Calculated properties

HSE06 run on monoclinic Cu2SiS3 (No. 9) finished: computed direct gap E_g^dir = 2.48 eV; vs experiment: band gap = 2.56 eV (powder)